First-principles data

double perovskite Ba2NiMoO6 by LAK → average volume per atom 13.5 Å³/atom; vs lab value: volume = 13.03 Å³/atom (diffraction)
Ga3AlP4 (R3m), +1.2% biaxial strain in the (0001) plane by PBE → average volume per atom 21.2 Å³/atom
MgScSe2I (I-4m2) by LDA → average volume per atom 28.0 Å³/atom
LuAg2In (Fm-3m, #225) by PBEsol → average volume per atom 19.6 Å³/atom
Ga2Al5P2As5 (R3m), -1.5% uniaxial strain along [1-100] by PET-MAD-S 1.6 (machine-learned potential) → average volume per atom 22.0 Å³/atom
TaSnTe4 (P3m1, #156) by PBE+D3(BJ) → average volume per atom 28.5 Å³/atom
MoTaTe4 (P-6m2) by rev-vdW-DF2 → average volume per atom 26.1 Å³/atom
BaPbH4 (P-6m2, #187) by LDA → average volume per atom 13.6 Å³/atom
CsAgH4SO5 (Cm, #8) by MACE-MPA-0 (machine-learned potential) → average volume per atom 15.7 Å³/atom
Sc2AlN3 (Immm, #71), -1.5% biaxial strain in the (001) plane by CHGNet 0.3.0+D3(BJ) (machine-learned potential) → average volume per atom 10.0 Å³/atom
TiHfCN (P4/mmm, #123), +1% biaxial strain in the (001) plane by PBE → average volume per atom 11.2 Å³/atom
InGaAlSb3 (Imm2, #44), -1% uniaxial strain along [001] by PBEsol → average volume per atom 30.6 Å³/atom
Be3AlPBi2 (P-6m2, #187), at 4 GPa by SevenNet-0 (machine-learned potential) → average volume per atom 18.9 Å³/atom
Fe2CoPtNi8 (Amm2, #38), -3.6% uniaxial strain along [001] by PET-OMat-S (machine-learned potential) → average volume per atom 11.2 Å³/atom
WNbS4 (P-6m2, #187) by rev-vdW-DF2 → average volume per atom 18.6 Å³/atom
B2 MgSc (Pm-3m), +2% uniaxial strain along [110] by r2SCAN → average volume per atom 23.5 Å³/atom
HfSiO4 (P-4m2, #115) by PBE → average volume per atom 10.4 Å³/atom; vs lab value: HfSiO4 (I41/amd): volume = 10.73 Å³/atom (diffraction)
TiTaAlC (P-3m1, #164) by PBEsol → average volume per atom 13.9 Å³/atom
hexagonal close-packed Ti, -0.8% biaxial strain in the (0001) plane by EAM (force field) → average volume per atom 17.7 Å³/atom; vs lab value: unstrained Ti (P63/mmc): volume = 17.66 Å³/atom (diffraction)
ordered Mg0.5Zn0.5O (P3m1, #156), +3% biaxial strain in the (0001) plane by PET-OMAD-S (machine-learned potential) → average volume per atom 12.0 Å³/atom
Sm3Ni2Cd (Fd-3m, #227) by PBE → average volume per atom 22.8 Å³/atom
TiMoAl4 (Amm2, #38) by PBEsol → average volume per atom 15.2 Å³/atom
GeC5 (P3m1), +1.2% biaxial strain in the (0001) plane by LDA → average volume per atom 7.6 Å³/atom
WRu3 (P6_3/mmc, #194) by PET-OMat-S (machine-learned potential) → average volume per atom 14.3 Å³/atom